First-principles data

CaPd2P2 [P4/mmm]
functional: GGA-PBEsol
volume per atom: 16.5 Å³ per atom

Sc2ZnSnO6 [R3], -1% uniaxial strain along [0001]
functional: GGA-PBEsol
volume per atom: 11.5 Å³ per atom

Fe2CoGe [P4/mmm, no. 123]
functional: GGA-PBEsol
volume per atom: 11.3 Å³ per atom

Sr4PbS5 [I4/m]
functional: rev-vdW-DF2
volume per atom: 27.6 Å³ per atom

NaNiO2 (sodium nickelate) [P21/c, no. 14]
functional: WC
volume per atom: 9.8 Å³ per atom
experiment: NaNiO2 (C2/m): volume 9.98 Å³/atom (diffraction)

PdCu4 [I4/m, no. 87]
functional: AM05
volume per atom: 12.0 Å³ per atom
experiment: PdCu4 (P42/m): volume 12.44 Å³/atom (diffraction)

Sc7GaN8 [P4/mmm, no. 123]
functional: HSE
volume per atom: 11.1 Å³ per atom

La3Y3InGa2Ge3 [C2]
functional: HSEsol+SOC
volume per atom: 25.5 Å³ per atom

InPO4 (indium(III) phosphate) [F-43m, no. 216]
functional: HSE
volume per atom: 22.2 Å³ per atom
experiment: InPO4 (Cmcm): volume 11.75 Å³/atom (diffraction)

Pt2B [P63/mmc, no. 194], (0001)-plane biaxial strain: +1.5%
functional: HSE
volume per atom: 12.9 Å³ per atom

Pb4ZnSSe4 [R3m, no. 160]
functional: r²SCAN
volume per atom: 34.0 Å³ per atom

Al2Si2S5O [Cm, no. 8]
functional: r²SCAN
volume per atom: 17.6 Å³ per atom

GaAl5Sb5As [Cm, no. 8]
functional: r²SCAN
volume per atom: 28.2 Å³ per atom

LaLuV2O8 [I-4m2, no. 119]
functional: GGA-PBEsol
volume per atom: 13.8 Å³ per atom

In3AlAs3Sb [Pm]
functional: DFT-LDA
volume per atom: 27.7 Å³ per atom

TaV2N [C2/m]
functional: rev-vdW-DF2
volume per atom: 12.4 Å³ per atom